Calculated properties

Ti$_4$CrWAl$_4$ [No. 83] / DFT (LDA) / net spin moment 0.3 Bohr magnetons per atom
CsKCAs$_2$ [No. 8], superlattice with 1/1 periodicity / AM05 (remark: doubtful: it includes the strain energy of another functional's geometry) / formation energy from the elements 0.1 eV per atom
MgZn$_3$Hg$_2$S$_2$Se$_4$ [No. 8] / PET-OMAD-S (machine-learned potential) / formation energy from the elements -0.6 eV per atom
wurtzite gallium nitride / r2SCAN+D4 / average volume per atom 11 Å^3/atom [experiment: volume = 11.52 Å³/atom (diffraction)]
Nb$_2$V$_2$CrMoAl$_2$ [No. 6], superlattice with 1/1 periodicity / SevenNet-0 (machine-learned potential) / Voigt–Reuss–Hill shear modulus 58.70 GPa / Young's modulus (Voigt–Reuss–Hill average) 158.8 GPa / highest Γ-point phonon frequency of the simulation cell 325.9 cm-1 / VRH Poisson's ratio 0.352 / polycrystalline longitudinal elastic wave velocity v$_l$ 6.202 km s⁻¹ / v$_t$ (polycrystal) 2.963 km s⁻¹
CdHgSn$_2$Se$_2$ [No. 49], superlattice with 1/1 periodicity / hybrid DFT (HSE06) (remark: doubtful: it includes the strain energy of another functional's geometry) / formation energy from the elements -0.2 eV per atom
ordered Ta$_{0.5}$Nb$_{0.5}$Cr$_2$ [No. 216] / WC / density of states within about 0.4 eV of the Fermi energy 1.100 states/eV per atom
MgPtAl [No. 194] / DFT (PBEsol) / density of states within about 0.4 eV of the Fermi energy 0.307 states/eV per atom
Sc$_4$AuCuAgCd [No. 166], superlattice with 2/2 periodicity / DFT (r2SCAN) / average volume per atom 20 Å^3/atom
Ti3Nb3Si2 [Pmm2], 1 + 1 superlattice / PET-MAD-S 1.6 (machine-learned potential) / average volume per atom 16 Å^3/atom
HgGeBiSb [No. 24], superlattice with 1/1 periodicity / DFT (r2SCAN) / crystallographic density D$_x$ 7.547 g/cm3 / mean distance to the closest neighbouring atom 2.735 Å / unit-cell parameter a 6.412 Å / lattice parameter b 6.556 Å / c-axis lattice parameter 12.64 Å / average nearest-neighbor distance around Sb (CN = 4) 2.745 Å
NbNi [No. 123] / DFT (PBEsol) / density of states within about 0.4 eV of the Fermi energy 0.890 states/eV per atom